Computed values

Compound  Symmetry  Case  observed  Theory  Remark  Result
K2NiF4-type Sr2MoO4  -  -  -  r2SCAN, with independent particles  -  imaginary part of the film's refractive index at 193 nm 0.70; film n at 193 nm 2.18; layer thickness d (OD = 3, λ = 193 nm) 150 nm
ZnCN2 (zinc cyanamide)  I-42d  -  band gap = 4.32 eV (indirect gap)  evGW0  -  calculated bandgap energy 5.9 eV
Ba3VO6  Cmc21  -  -  DFT (r2SCAN)  -  calculated Kane energy parameter of the lowest vertical band-to-band transition 0.00 eV
Sr3CrO6  Cmc21  -  -  DFT (r2SCAN)  -  magnetic moment per atom 0.0 μB per atom
AgCd2GaS4  I-42m  -  -  hybrid DFT (HSE06)  -  magnetic moment per atom 0.0 μB per atom
MgSiAsP  I212121  -  -  Boltzmann equation in r2SCAN  -  fraction of the phonon thermal conductivity carried by interband tunneling at 300 K (r2SCAN BTE) 0.62 %; κph anisotropy ratio (max/min, 300 K, r2SCAN-BTE) 1.16; 300 K lattice thermal conductivity (LTC) in the lowest-κ direction from r2SCAN Boltzmann transport calculations 16.45 W/mK; ⟨Γ/ω⟩ (phonon BTE, r2SCAN, 300 K) 0.59 %; mean phonon thermal conductivity at 300 K calculated with the r2SCAN functional 17.66 W/mK
NaCaP  P-62m  -  -  r2SCAN0  without LO-TO splitting  ω_max(Γ) 297 cm^-1
RbAu3Se2  P-3m1  -  volume = 28.17 Å³/atom (diffraction)  rev-vdW-DF2  -  mean atomic volume 28 Å3/atom
Hf3GeO8  I-42m  temperature: 300  -  DFT (PBEsol)  -  κL in the highest-conductivity direction (BTE, PBEsol, 300 K) 3.61 W/mK; average lattice thermal conductivity of the isotopically pure crystal at 300 K (BTE, PBEsol) 3.31 W/mK; 4ph share of the total scattering rate of heat-carrying phonons in a PBEsol phonon BTE calculation at 300 K 12.5 %; MFP above which phonons contribute half of κL at 300 K from the Boltzmann transport equation with PBEsol 8.9 nm; a-axis lattice thermal conductivity at 300 K (BTE, PBEsol) 3.61 W/mK; lattice thermal conductivity along the b axis at 300 K from the Boltzmann transport equation with PBEsol 3.61 W/mK
YNiO3  Pnma  -  -  DFT (r2SCAN)  -  magnetic moment per atom 0.2 μB per atom
LiTaO2  P63/mmc  -  -  r2SCANh  -  calculated lowest direct bandgap 2.69 eV; calculated energy gap including spin-orbit interaction 2.46 eV; volumetric mass density 9.69 g/cm3; E_compound − E_competing phases -34 meV atom⁻¹
(111)-oriented Yb3Sn5 surface  Cmcm  -  -  DFT (r2SCAN)  -  work function φ 3.9 eV
Ti4TaC4  I4/m  -  -  DFT (r2SCAN)  -  enthalpy of formation -0.9 eV/atom
PbAl2O(BO3)2  R32  -  -  DFT (r2SCAN)  -  calculated bandgap energy 5.0 eV
La5Pb3C  P63/mcm  -  -  DFT (r2SCAN)  -  mean atomic volume 31 Å3/atom
Li3BiS3  R-3  -  -  DFT (r2SCAN)  -  bulk modulus B 41 GPa
Ag3TeSe  R32  -  -  DFT (r2SCAN)  -  bulk modulus B 52 GPa
Fe2Co4GaSi  R-3m  -  -  r2SCAN+DMFT at 600 K with a fixed double counting  -  sensitivity of the electrical resistivity to a factor-of-ten decrease in the assumed scattering rate 9 %; DMFT-calculated S²/ρ in the PM phase at 600 K 5.7 μW/(cm K²); electronic contribution to the thermal conductivity of the paramagnetic phase at 600 K (DMFT) 9.2 W/mK
Co2VGa  Fm-3m  -  volume = 12.08 Å³/atom (diffraction)  DFT (r2SCAN)  -  mean atomic volume 12 Å3/atom
stannite-type Cu2CdSiTe4  -  -  -  Boltzmann equation in r2SCAN+rVV10  -  fraction of the phonon thermal conductivity carried by interband tunneling at 300 K (r2SCAN BTE) 1.94 %; κph anisotropy ratio (max/min, 300 K, r2SCAN-BTE) 1.27; 300 K lattice thermal conductivity (LTC) in the lowest-κ direction from r2SCAN Boltzmann transport calculations 4.27 W/mK; ⟨Γ/ω⟩ (phonon BTE, r2SCAN, 300 K) 1.55 %; Tr(κL)/3 at 300 K from DFT (r2SCAN) and the Boltzmann transport equation 5.05 W/mK; average lattice thermal conductivity at 300 K for a grain size of 20 nm (r2SCAN+rVV10) 1.37 W/mK
Hf6ON  R-3  -  -  DFT (r2SCAN)  without scattering by electrons; metallic, and in good metals electrons carry most of the heat; the lattice part leaves out scattering by electrons, so may be too high  r2SCAN-BTE κl ∥ a at 300 K 13.11 W/mK; component of the lattice thermal conductivity tensor along b at 300 K (DFT-r2SCAN, BTE) 13.11 W/mK; c-axis lattice thermal conductivity at 300 K from the Boltzmann transport equation with r2SCAN 15.31 W/mK; r2SCAN-BTE orientationally averaged lattice thermal conductivity at 300 K in the isotopically pure limit 14.35 W/mK; phonon thermal conductivity κph in the direction where it is highest, from the Boltzmann equation with r2SCAN at 300 K 15.31 W/mK
(001)-oriented Mn3Pd7 surface  C2/m  -  -  r2SCAN+rVV10  -  surface energy 2.1 J/m²
(10-10)-oriented Ra3Sr3Sb2N2 surface  P63/mmc  -  -  r2SCAN+rVV10  -  surface energy 0.7 J/m²
FeB4 (iron tetraboride)  Pnnm  -  -  r2SCAN, from the optical spectrum  -  conduction-electron plasma energy 2.99 eV
Sr2CdP2  Cmc21  -  -  r2SCAN with independent particles and HSE06's gap  -  difference in optical absorption threshold between polarizations 0.36 eV; ε∞ (IPA) 8.01
CuIn5S8 thiospinel  -  -  -  HSEsol  -  mean atomic volume 21 Å3/atom
Pd6S  P-31c  -  -  r2SCAN, with independent particles  -  imaginary part of the film's refractive index at 193 nm 1.35; film n at 193 nm 1.38
PbS2 (lead(IV) sulfide)  Fd-3m  (210) surface  -  DFT (r2SCAN)  perhaps lowered by a distortion  surface energy 0.1 J/m²
Ni2RhS4  Imma  -  -  r2SCAN+rVV10  -  G-modulus 49 GPa; Young's modulus 129 GPa
Nb2Pd3Se8  Pbam  -  -  hybrid DFT (HSE06)  -  calculated bandgap energy 1.0 eV
(010)-oriented Ca2Cd5 surface  Ibam  -  -  DFT (r2SCAN)  -  surface energy 0.6 J/m²
KZnAs  P63/mmc  -  volume = 26.43 Å³/atom (diffraction)  DFT (r2SCAN)  -  mean atomic volume 26 Å3/atom